First-principles data

| Crystal | Space group | System | expt. | Functional | ΔH_f [eV per atom] |
|---|---|---|---|---|---|
| cubic distrontium silicide | - | - | Sr2Si (Pnma): formation enthalpy -0.4115 eV/atom (powder, 298 K, Knudsen effusion mass spectrometry and weight loss) | HSE | -0.39 |
| Li2Nb4O11 (lithium niobium oxide) | C2/c | - | - | r²SCAN | -2.80 |
| NbNi6Te2 | I-4m2 | - | - | r²SCAN | -0.10 |
| Ca3F2Nb4O12 | R-3m | - | - | r²SCAN | -3.25 |
| ordered Hf0.5Ti0.5Ru | P4/mmm | - | - | r²SCAN | -0.82 |
| cubic antiperovskite OSnSr3 | - | - | - | HSEsol | -1.64 |
| B4Ga8O18 | Cm | - | - | r²SCAN | -2.21 |
| KRh2Ge2 (potassium rhodium germanide) | I4/mmm | - | - | r²SCAN | -0.50 |
| intermetallic Hf3Ta2Al3 | P63/mcm | non-spin-polarized | - | r²SCAN | -0.38 |
| As16P16Si17Zn15 | C2 | non-spin-polarized | - | r²SCANh | -0.31 |
| intermetallic La3Au8Al3 | C2/m | - | - | r²SCAN | -0.79 |
| S2Sc4Te | Cmcm | - | - | r²SCAN+rVV10 | -1.62 |
| Ca7Zr4ReO16 (calcium zirconium rhenium oxide) | P1 | - | - | r²SCAN | -3.22 |
| triclinic silver dimolybdate | - | - | - | r²SCAN | -1.60 |
| strontium tellurate | Pbcn | - | - | PBE0 | -1.83 |
| ScVB4 (scandium vanadium boride) | P6/mmm | - | - | r²SCAN | -0.88 |